Computed values

When VRh4Pt4 (space group I4/mmm) is calculated with DFT-r2SCAN, the energy of formation is -0.31 eV/atom.

When ZnTi6N4 (space group R-3m) is calculated with DFT-r2SCAN, the energy of formation is -1.52 eV/atom.

When Hf2Ta2C3Cl (space group R3m) (no spin) is calculated with DFT-r2SCAN, the energy of formation is -0.86 eV/atom.

When Rb6CdO4 (space group P63mc) is calculated with r2SCAN+rVV10, the energy of formation is -1.24 eV/atom.

When Bi15InO24 (space group P1) is calculated with r2SCANh, the energy of formation is -1.25 eV/atom.

When Fe3CoB4 (space group Pm) is calculated with DFT-r2SCAN, the energy of formation is -0.24 eV/atom.

We ran r2SCAN+rVV10 on Mg5Rh3 (space group P4/mmm) and found that its energy of formation is -0.41 eV/atom.

When Pb5S2Br6 (space group C2/m) is calculated with r2SCAN+rVV10, the energy of formation is -0.93 eV/atom.

We ran r2SCAN+rVV10 on β-zirconium nitride iodide and found that its energy of formation is -1.65 eV/atom.

When Bi5Os2O12 (space group C2/m) is calculated with r2SCAN+rVV10, the energy of formation is -1.25 eV/atom.

When Ca2Pt4Al3 (space group Cmce) is calculated with DFT-r2SCAN, the energy of formation is -1.11 eV/atom.

When HfTaSi (space group I4/mmm) is calculated with DFT-r2SCAN, the energy of formation is -0.71 eV/atom.

We ran r2SCAN+rVV10 on Hf10In3Sb3 (space group P-62m) and found that its energy of formation is -0.43 eV/atom.

When La3SbN2 (space group Pmmn) is calculated with DFT-r2SCAN, the energy of formation is -1.56 eV/atom.

We ran DFT-r2SCAN on erbium hafnate (space group Fd-3m) and found that its energy of formation is -3.85 eV/atom.

We ran r2SCAN+rVV10 on Rb2HgSe2 (space group Pbam) and found that its energy of formation is -1.00 eV/atom.

When Mn2CrSbO6 (space group P21/c) is calculated with r2SCAN+U+rVV10, the energy of formation is -2.01 eV/atom.

When Fe5Co6Ga (space group Immm) is calculated with DFT-r2SCAN, the energy of formation is -0.23 eV/atom.

We ran r2SCANh on CdAlSbSe (space group R3m) and found that its energy of formation is -0.59 eV/atom.

When NaCl-type yttrium monocarbide (no spin) is calculated with DFT-r2SCAN, the energy of formation is -0.08 eV/atom.

We ran HSEsol on chalcopyrite copper indium telluride and found that its energy of formation is -0.40 eV/atom. Experiment gives it a formation enthalpy of -107.1 kJ/mol.

We ran r2SCAN+rVV10 on NaAg4F5 (space group I4/mmm) and found that its energy of formation is -1.50 eV/atom.

When Sc2HfN3 (space group P-3m1) is calculated with DFT-r2SCAN, the energy of formation is -2.15 eV/atom.

We ran r2SCAN+rVV10 on La2YO3 (space group P-3m1) and found that its energy of formation is -3.16 eV/atom.

We ran r2SCAN+rVV10 on Pb5Bi2Se8 (space group P-3m1) and found that its energy of formation is -0.59 eV/atom.

We ran DFT-r2SCAN on MgTaPt6 (space group Fm-3m) and found that its energy of formation is -0.75 eV/atom.

We ran DFT-r2SCAN on YFe6Al6 (space group Immm) and found that its energy of formation is -0.33 eV/atom.

When L12 ScPt3 is calculated with r2SCAN+rVV10, the energy of formation is -1.12 eV/atom. Experiment gives it a formation enthalpy of -380 kJ/mol.

When pentaniobium trisilicide (space group I4/mcm) is calculated with DFT-PBEsol, the energy of formation is -0.73 eV/atom. Measurements on it find a formation enthalpy of -108 kcal/mol (298 K).

We ran DFT-HSE06 on Cd15MnO16 (space group Im-3m) and found that its energy of formation is -1.08 eV/atom.

We ran r2SCAN+rVV10 on PrAuSb2 (space group P4/nmm) and found that its energy of formation is -0.82 eV/atom.

When Cd4MnSeS4 (space group I-4) is calculated with r2SCAN+rVV10, the energy of formation is -0.83 eV/atom.